* Hg2MgSTe2 (No. 44): MACE-MPA-0 (machine-learned potential) cell volume per atom 33 Å^3/atom
* NiCu (Pmmn), -0.75% biaxial strain in the (001) plane: MEAM (force field) cell volume per atom 11 Å^3/atom
* RbBiTe2 (No. 194): PBE (remark: doubtful: it includes the strain energy of another functional's geometry) E_f -0.6 eV/atom
* PtTl4 (Im-3m): r2SCAN density of electronic states g(E) within roughly 0.2 eV on either side of the Fermi level 0.636 states/eV per atom
* In3Au (Fm-3m), on the lattice of In3Ga: PBE density of electronic states g(E) within roughly 0.2 eV on either side of the Fermi level 0.415 states/eV per atom
* SrSc2ZrO6 (No. 14): MACE-MPA-0 (machine-learned potential) lowest ω_opt(Γ) (< 0 if imaginary) -65.64 cm-1
* Ga4Al2P5As (No. 25), under uniaxial strain of -1.5% in the [010] direction: r2SCAN hole effective mass m_h* harmonically averaged over directions 0.260 m0
* Ga2B2N3P (No. 25), at a pressure of 2 GPa: PBE+D3(BJ) first-shell Ga bond distance (max.) 1.974 Å, volume change -2.694 %
* InGa3Al2P6 (Pm), +1% uniaxial strain along [010]: PBE first-shell In bond distance (max.) 2.558 Å, ⟨ε_⊥⟩ -0.234 %
* beta-LiPb: revPBE cell volume per atom 24 Å^3/atom [experiment: volume = 21.84 Å³/atom (diffraction)]
* SiGe5N8 (No. 6), under biaxial strain of -0.8% in the (001) plane: r2SCAN strain energy 2.099 meV per atom, avg. in-plane stress (+ = tension) -3.214 GPa
* Ba2RuNbO6 (No. 123): LDA magnetic moment 0.1 μB/atom
* Na2Nb2O3S3 (No. 146): r²SCAN+D3(BJ) calculated minimum direct band gap 1.548 eV
* PNbO4 (Cmmm): LDA cell volume per atom 9 Å^3/atom
* GeSi5N8 (No. 6), uniaxial ε_[010] = +2%, ε_⊥ = 0: GFN1-xTB (tight binding) electron effective mass 0.89 m0
* Mn2SbPSe6, sheet: HSE06 magnetic moment 0.8 μB/atom
* W3Re (No. 71), under uniaxial strain of +0.8% in the [010] direction: PBEsol cell volume per atom 15 Å^3/atom
* hexagonal diamond tin (No. 194): PBE (remark: without LO-TO splitting) highest phonon wavenumber at q = 0 (without LO–TO splitting) 182 cm-1 [experiment: Sn (β-Sn, I41/amd): highest zone-centre phonon = 132.5 cm⁻¹ (Γ5 mode, neutron scattering)]
* CoNiI4 (No. 12), under biaxial strain of +1% in the (100) plane: vdW-DF-C09 magnetic moment 0.5 μB/atom
* Sr2ZrSnO6 (P4/mbm): RPBE calculated band gap 2.6 eV
* 10H-silicon carbide (No. 156), under uniaxial strain of +2% in the [0001] direction: GFN1-xTB (tight binding) electron effective mass 0.60 m0 [experiment: unstrained SiC (alpha, wurtzite, P63mc): electron mass = 0.6 m_e (300 K)]
* Mg2HfNbO6 (No. 123): SevenNet-0 (machine-learned potential) E_f -2.4 eV/atom
* GdYO2 (No. 160): revPBE calculated band gap 0.0 eV
* 2H-tin disulfide (No. 164), under uniaxial strain of +1% in the [1-100] direction: PBE+D3(BJ) calculated minimum direct band gap 1.635 eV [experiment: unstrained SnS2 (CdI2 type (C6), P-3m1): smallest direct gap = 2.88 eV (direct transition, optical absorption)]
* CrTiNbN3 (No. 156), under biaxial strain of -2% in the (0001) plane: PET-OMat-S (machine-learned potential) cell volume per atom 10 Å^3/atom
* In2SSe2 (P-3m1): r²SCAN+D3(BJ) (remark: doubtful) hole effective mass m_h* harmonically averaged over directions 0.376 m0
* La2Ru3Fe3Si4 (P2/m): revPBE+U density of electronic states g(E) within roughly 0.4 eV on either side of the Fermi level 0.821 states/eV per atom, spin polarization P close to the Fermi level -42.94 %, maximum spin magnetic moment on a single atom 1.442 μB
* CrMnP2O8 (No. 11): PBE+U magnetic moment 0.6 μB/atom
* Ni3Ga (No. 225): PET-OMat-S (machine-learned potential) (remark: doubtful: the cell is unstable against strain in DFT) elastic stiffness coefficient c11 161.5 GPa, elastic stiffness coefficient c12 189.4 GPa, elastic stiffness coefficient c44 127.0 GPa
* Ga2ScInO6 (R3), -2% biaxial strain in the (0001) plane: PBEsol strain perpendicular to the (0001) plane 1.797 %
* Ni2Pt (No. 71): PBE magnetic moment 0.6 μB/atom
* GeSi2O6 (No. 21), uniaxial ε_[001] = +3%, ε_⊥ = 0: rigid-ion Morse (force field) strain energy 7.397 meV per atom, tension-positive uniaxial stress 5.277 GPa